Formula  Space group  System  expt.  Theory  Remark  Result
In2SeS  P-6m2  -  -  PBE+D4  -  electron band mass 0.10 m_e
BaCaZr$_2$O$_6$  Imm2  -  -  HSE06@PBE  -  calculated band gap 5.61 eV
Hf$_4$S$_5$Te$_3$  Pm  +3% [010] uniaxial strain  -  PBE+D3(BJ)  -  cell parameter a 6.358 Å; b 3.814 Å; cell length c 12.44 Å; mass density 6.933 g/cm3; ⟨d$_{NN}$⟩ 2.611 Å; smallest first-neighbour distance of hafnium 2.512 Å
Zn$_2$SSe  R3m  -  -  DFT-LDA  -  volume 20.1 A^3/atom
Rb$_4$CuBiBr$_3$  P$\bar{6}$m2  -  -  r2SCAN+rVV10  -  average DOS within approximately ±0.2 eV of the Fermi level 0.295 states/eV per atom
In$_3$SbP$_2$  I$\bar{4}$m2  -0.5% (110) biaxial strain  -  DFT (PBE)  -  cell parameter a 4.398 Å; cell length c 18.31 Å; mass density 4.954 g/cm3; ⟨d$_{NN}$⟩ 2.647 Å; smallest first-neighbour distance of phosphorus 2.614 Å; distance from P to its farthest first-shell neighbor 2.617 Å
RuCoNi$_2$Si$_8$  Cmmm  -  -  RPBE  doubtful: it includes the strain energy of another functional's geometry  ΔE$_f$ -0.34 eV/atom
rhombohedral Ta₂CuLiO₆  R3  -  -  DFT (PBE)  -  mass density 7.908 g/cm3; ⟨d$_{NN}$⟩ 1.972 Å; cell parameter a 5.221 Å; cell length c 14.10 Å; Cu-site bond length averaged over the 3 nearest neighbours 2.024 Å
PtTe$_2$  -  two-dimensional structure  -  optB88-vdW  -  ionization energy 4.81 eV
SnHg2Se2Te  Immm  -  -  MACE-MPA-0 (machine-learned potential)  -  volume 27.0 A^3/atom
CsW$_2$O$_6$  Fd$\bar{3}$m  +2% (001) biaxial strain  -  PET-OMat-S (machine-learned potential)  -  E$_{strained}$ − E$_{unstrained}$ 8.907 meV/atom; mean biaxial stress (tension positive) 4.274 GPa
MgPb$_2$TeO$_6$  P4/mmm  P4/mmm site ordering, fraction of unlike pairs = 67%  MgPb2TeO6 (Fm-3m): volume 12.72 Å³/atom (diffraction)  DFT (PBE)  -  volume 13.4 A^3/atom
HfZrCN  P3m1  +2.4% uniaxial strain along [1-100]  -  PET-OMat-S (machine-learned potential)  -  E$_{strained}$ − E$_{unstrained}$ 8.486 meV/atom; uniaxial stress (tension positive) 9.009 GPa
P2Se3  R-3m  -  -  PET-OMat-S+D3(BJ) (machine-learned potential)  -  C44 14.89 GPa; Poisson's ratio (Voigt–Reuss–Hill average) 0.262; aggregate compressional wave velocity V$_P$ 3.649 km/s; isotropic aggregate V$_S$ 2.073 km/s; Debye temperature derived from elastic moduli 250.7 K
LiCl  P63mc  +3% shear strain between [0001] and [11-20]  unstrained LiCl (rock salt, Fm-3m): band gap 9.4 eV (mostly low-temperature values)  r2SCAN meta-GGA  -  calculated band gap 6.63 eV
YLuTa2O8  C2  -1.2% biaxial strain in the (001) plane  -  r2SCAN meta-GGA  -  distance from Y to its farthest first-shell neighbor 2.427 Å; strain perpendicular to the (001) plane 1.047 %